DFT results

C2H6N8O3Pb in P21/c, No. 14 by r2SCAN+rVV10 => V/N 10.3 Å³/atom; vs experiment: volume 10.95 Å³/atom (296 K, diffraction)
LiBa2TcN4 in P21/m by r2SCAN => r2SCAN gap without SOC 1.85 eV
Sc2Nb in C2/m, No. 12 by r2SCAN => (ρλ)_max (worst transport axis) 36.3 ×10⁻¹⁶ Ω m²
Sr2Ga2Ge in C2/m, No. 12 by r2SCAN => N(E_F) 0.25 per eV per atom